{"formula": "tetragonal zirconia", "xc": "SevenNet-l3i5+D3(BJ) (machine-learned potential)", "atomic volume [Å³/atom]": 11.5, "measured": "volume = 11.13 Å³/atom (diffraction)"}
{"formula": "hcp yttrium", "xc": "r²SCAN+rVV10", "DOS within ~0.2 eV of E_F [states/eV per atom]": 1.851, "⟨v_F⟩ [10⁵ m/s]": 2.814}
{"formula": "Sn3Se2Te", "sg": "#164", "case": "+1.5% biaxial strain parallel to (0001)", "xc": "GGA-PBEsol", "strain component in the direction normal to (0001) [%]": -1.685}
{"formula": "MoTiTe4", "sg": "P4/mmm", "case": "-0.75% biaxial strain in the (001) plane", "xc": "GGA-PBEsol", "magnetic moment [μ_B/atom]": 0.38}
{"formula": "ordered Sn0.25Si0.75", "sg": "#156", "xc": "r²SCAN", "atomic volume [Å³/atom]": 23.6}
{"formula": "ordered W0.75Mo0.25Si2", "sg": "#12", "xc": "MACE-MPA-0 (machine-learned potential)", "lowest optical phonon frequency at Γ (imaginary shown as negative) [cm-1]": 116.4}
{"formula": "Mg4CdO5", "sg": "I4/mmm", "xc": "GGA-PBEsol", "CBM effective mass [m_0]": 0.33}
{"formula": "selenium", "sg": "#152", "xc": "r²SCAN+D3(BJ)", "remark": "doubtful: it relaxed to a cell whose proportions differ from the given one's by over 8%", "atomic volume [Å³/atom]": 27.1, "measured": "volume = 26.10 Å³/atom (diffraction)"}
{"formula": "cubic diamond (carbon)", "case": "-0.5% biaxial strain parallel to (001)", "xc": "r²SCAN", "CBM effective mass [m_0]": 0.38, "measured": "unstrained C (diamond, Fd-3m): electron mass = 0.386 m_e (single crystal, conductivity, time-resolved cyclotron resonance)"}
{"formula": "KBaZrNbO6", "sg": "F-43m", "xc": "GGA-PBEsol", "formation enthalpy [eV/atom]": -3.05}
{"formula": "Ga2AlAsSb2", "sg": "#44", "case": "ε_biax = -3% in the (001) plane, all other strains zero", "xc": "r²SCAN", "E(ε) − E(0) [meV per atom]": 22.87, "average in-plane stress (tensile positive) [GPa]": -4.767}
{"formula": "Sn4SSeTe6", "sg": "#6", "case": "lattice parameters set to Mo4SSeTe6 values", "xc": "HSE", "remark": "doubtful: the cells may differ in a second way, such as a distortion that only some of them made, so their differences needn't come from the stated change", "calculated bandgap [eV]": 0.00}
{"formula": "PtNiCuAl3", "sg": "#156", "xc": "AM05", "DOS within ~0.2 eV of E_F [states/eV per atom]": 0.249}
{"formula": "SrCoGa", "sg": "Pbcm", "xc": "GGA-PBE", "unit-cell edge length a [Å]": 5.886, "unit-cell edge length b [Å]": 7.542, "lattice constant c [Å]": 5.692}
{"formula": "ordered Ta0.375Nb0.625N", "sg": "#156", "case": "-1.5% biaxial strain parallel to (0001)", "xc": "PET-OMat-S (machine-learned potential)", "atomic volume [Å³/atom]": 10.8}
{"formula": "ScPb2SbO6", "sg": "#123", "case": "ordered, space group P4/mmm, 67% unlike pairs", "xc": "GGA-PBE", "calculated bandgap [eV]": 2.20}
{"formula": "rock-salt indium monotelluride", "xc": "r²SCAN", "DOS within ~0.2 eV of E_F [states/eV per atom]": 0.469, "⟨v_F⟩ [10⁵ m/s]": 9.667}
{"formula": "Bi5SbAs6", "sg": "Cm", "xc": "GGA-PBE", "atomic volume [Å³/atom]": 29.5}
{"formula": "In3Ga3P5As", "sg": "#156", "xc": "GGA-PBE", "shear modulus (VRH average) [GPa]": 36.18, "VRH Young's modulus [GPa]": 91.06, "c11 [GPa]": 115.2, "c12 [GPa]": 37.74, "c13 [GPa]": 31.64, "c33 [GPa]": 133.1}
{"formula": "Ge3P4", "sg": "#176", "xc": "r²SCAN", "lowest optical phonon frequency at Γ (imaginary shown as negative) [cm-1]": -188.7}
{"formula": "PdNiAg2", "sg": "#47", "case": "+0.8% biaxial strain parallel to (010)", "xc": "SevenNet-l3i5 (machine-learned potential)", "E(ε) − E(0) [meV per atom]": 0.840, "average in-plane stress (tensile positive) [GPa]": 1.034}
{"formula": "gold", "sg": "#139", "xc": "PET-OMat-S (machine-learned potential)", "atomic volume [Å³/atom]": 18.0, "measured": "Au (Fm-3m): volume = 16.96 Å³/atom (diffraction)"}
{"formula": "face-centered cubic platinum", "xc": "DFT-LDA", "atomic volume [Å³/atom]": 14.7, "measured": "volume = 15.09 Å³/atom (diffraction)"}
{"formula": "CdVBiO6", "sg": "#2", "xc": "PET-MAD-S 1.6 (machine-learned potential)", "incompressibility [GPa]": 87}